{"compound": "Ag1 Bi1 In1(010) slab", "space_group": "Imm2", "system": "10.6 Å thick film", "method": "DFT (PBEsol)", "work function φ [eV]": 4.22}
{"compound": "Pb1 Zn1", "space_group": "Pm3̄m", "system": "Oᵢ[0], supercell size: 32 atoms", "method": "DFT (PBE)", "greatest distance moved by any host atom [angstrom]": 0.752}
{"compound": "ordered Hg₀.₅Zn₀.₅S", "space_group": "P6₃mc", "method": "r2SCAN meta-GGA", "length of lattice vector a [angstrom]": 3.973, "lattice parameter c [angstrom]": 13.22}
{"compound": "Co1 Fe1 Ni1 Pt1", "space_group": "R3m", "method": "DFT (PBE)", "calculated bandgap energy [eV]": 0.00}
{"compound": "ordered W₀.₅Mo₀.₅Te₂", "space_group": "C2/m", "system": "two-dimensional crystal, number of layers: 2", "method": "rev-vdW-DF2", "remark": "doubtful", "hole effective mass (harmonic mean over directions) [m_0]": 0.551}
{"compound": "B1 Na1 Pt3", "space_group": "P6/mmm", "system": "Se(B), 16.7% Se doping", "method": "DFT (PBEsol)", "density of states within about 0.4 eV of the Fermi energy [states/eV per atom]": 0.298}
{"compound": "ordered Cd₀.₂₅Zn₀.₇₅Se₀.₁₂₅S₀.₆₂₅Te₀.₂₅", "space_group": "Cmm2", "method": "Stillinger-Weber (force field)", "bulk modulus [GPa]": 80}
{"compound": "alpha-Sn", "space_group": "Fd-3m", "system": "(110) surface, 4.7 Å film, hydrogen-capped", "expt.": "bulk Sn (Fd-3m): band gap 0 eV (at an unstated temperature)", "method": "r2SCAN meta-GGA", "calculated bandgap energy [eV]": 1.50}
{"compound": "Ag10P2S8ICl3", "space_group": "Cm", "method": "DFT (PBE)", "volume per atom [A^3/atom]": 22.8}
{"compound": "Pt3 S1 Se4 Te1", "space_group": "Cm", "system": "V(Pt)[0] (next to 1 S, 3 Se and 2 Te), 27-atom supercell, referenced to the pure elements", "method": "PET-OMat-S (machine-learned potential)", "remark": "doubtful: it includes the strain energy of another functional's geometry", "formation energy E_f [eV]": 1.81}
{"compound": "gold", "space_group": "Fm3̄m", "system": "Oᵢ[0], supercell size: 27 atoms", "method": "DFT (PBEsol)", "density of states within about 0.4 eV of the Fermi energy [states/eV per atom]": 0.265}
{"compound": "ordered Ge₀.₅Si₀.₅O₂", "space_group": "Cmmm", "method": "HSE06@PBE", "calculated minimum direct band gap [eV]": 5.126}
{"compound": "BaSrZr2O6", "space_group": "Fm-3m", "method": "rigid-ion Morse (force field)", "shear modulus (VRH average) [GPa]": 102.8, "Young's modulus E in the Hill approximation [GPa]": 259.2, "C11 [GPa]": 387.6, "C12 [GPa]": 77.61, "C44 [GPa]": 77.60, "maximum zone-centre vibrational frequency of the computational cell [cm^-1]": 954.4}
{"compound": "As1 Ga3 P2(100) slab", "space_group": "I4̄m2", "system": "7.8 Å thick film", "method": "HSE06@PBE", "calculated bandgap energy [eV]": 1.76}
{"compound": "Mg2CdZnTeSO2", "space_group": "Pm", "method": "WC", "remark": "doubtful: it includes the strain energy of another functional's geometry", "ΔH_mix relative to Mg₂CdZnS₂O₂ (Pm) and Mg₂CdZnTe₂O₂ (Pm) [meV per atom]": 58.20}
{"compound": "D023 Pd₃Tl", "system": "Tl(Pd)[0] (site 3 of 3), supercell size: 32 atoms", "method": "r2SCAN meta-GGA", "average outward relaxation of the first-neighbor shell around the defect [angstrom]": 0.039, "greatest distance moved by any host atom [angstrom]": 0.151}